When MgCdHgSe3 (P3m1) (-1.6% biaxial strain in the (11-20) plane) is calculated with PBEsol+D3(BJ), the hole mass (harmonic mean over directions) is 0.141 m_e.
We ran PET-MAD-S 1.6 (machine-learned potential) on baddeleyite-type hafnium dioxide (-1% uniaxial deformation along [001]) and found that its energy relative to the unstrained cell is 0.837 meV/atom and its uniaxial stress, positive in tension is -2.199 GPa.
We ran PBE+D3(BJ) on O$_4$SZn$_2$ (P2/c) (-0.75% equibiaxial strain in (001)) and found that its computed smallest direct gap is 3.161 eV.
We ran LAK on AuPd (R$\bar{3}$m) and found that its computed band gap is 0.00 eV.
When In2BN3 (P63mc) is calculated with r²SCAN, the mean electron mass is 0.11 electron masses.
When Hf3SSe5 (R3) (+1% biaxial strain in the (0001) plane) is calculated with r2SCAN+D3(BJ), the strain normal to the (0001) plane is -0.444 %.
We ran MACE-MPA-0 (machine-learned potential) on Bi$_2$Ge$_2$Te$_5$ (Cm) and found that its lowest optical phonon at the zone centre (negative if imaginary) is -84.75 cm⁻¹.
We ran EDIP (force field) on silicon carbide (P3m1) (+1.2% equibiaxial strain in (10$\bar{1}$0)) and found that its volume is 10.6 Å³ per atom. Experimentally, unstrained SiC (R3m) has a volume of 10.36 Å³/atom (diffraction).
We ran MACE-MPA-0 (machine-learned potential) on MnNiS2 (R-3m) and found that its elastic constant C44 is 42.56 GPa, its Poisson's ratio (Hill average) is 0.292, its longitudinal speed of sound in a polycrystal is 5.164 km/s, its transverse speed of sound in a polycrystal is 2.801 km/s and its elastic Debye temperature is 378.5 K.
We ran WC on VRuO3 (R3c) and found that its largest spin moment on one atom is 1.087 μB.
When Ba$_2$Co$_4$Ge$_5$ (Cmcm) is calculated with GGA-PBE, the largest spin moment on one atom is 0.000 μB.
We ran GGA-PBE on Ba2ZrTiO6 (Amm2) and found that its hole mass (harmonic mean over directions) is 1.274 m_e.
We ran PET-MAD-S 1.6 (machine-learned potential) on Ge$_3$Se$_4$Sn (C2/m) and found that its lowest optical phonon at the zone centre (negative if imaginary) is -85.78 cm⁻¹.
When WReS2Se2 (P-6m2, #187) is calculated with PBE+D3(BJ), the density of states within about 0.2 eV of the Fermi level is 0.378 states/eV per atom.
When Co2CrVO6 (C2) is calculated with PBE+U, the net moment is 0.00 μB per atom.
We ran PBE+D3(BJ) on S$_2$Se$_2$TaW (P$\bar{6}$m2) and found that its density of states within about 0.2 eV of the Fermi level is 0.437 states/eV per atom.
When BaO$_6$SrZr$_2$ (Pmm2) is calculated with GGA-PBE (remark: doubtful), the hole mass (harmonic mean over directions) is 1.462 m_e.
When YAlO3 (R-3) is calculated with MACE-MPA-0+D3(BJ) (machine-learned potential), the bulk modulus is 178 GPa. Experimentally, YAlO3 (Pnma) has a bulk modulus of 192 GPa (isothermal equation of state from diffraction to 8.8 GPa).
When alpha-diplatinum silicide (+1% equibiaxial strain in (001)) is calculated with GGA-PBE (remark: without LO-TO splitting), the top optical phonon is 324 cm⁻¹.
When Ga$_3$N$_4$Y (P$\bar{4}$3m) (keeping the Ga$_3$InN$_4$ lattice) is calculated with PET-MAD-S 1.6 (machine-learned potential), the shear modulus (Hill average) is 61.82 GPa, the Young's modulus (Hill average) is 167.6 GPa, the elastic constant C11 is 244.9 GPa, the elastic constant C12 is 166.6 GPa, the elastic constant C44 is 83.98 GPa and the Poisson's ratio (Hill average) is 0.355.
When InN$_4$ScY$_2$ (R3m) (-3.6% (0001) biaxial strain, out-of-plane dimension fixed) is calculated with GGA-PBE, the hole mass (harmonic mean over directions) is 0.425 m_e, the energy relative to the unstrained cell is 50.57 meV/atom and the mean in-plane stress, positive in tension is -17.84 GPa.
When CHf$_4$P$_5$Zr$_2$ (Cm) is calculated with MACE-MPA-0 (machine-learned potential), the energy of formation is -1.22 eV per atom.
When Al$_3$LuO$_9$Sc$_2$ (Cmmm) is calculated with GGA-PBE, the computed band gap is 1.59 eV.
We ran LDA on InN$_2$Sc (P3m1) and found that its lowest optical phonon at the zone centre (negative if imaginary) is 123.4 cm⁻¹, its mean electronic relative permittivity is 6.822 and its long-wavelength refractive index (mean over directions) is 2.612.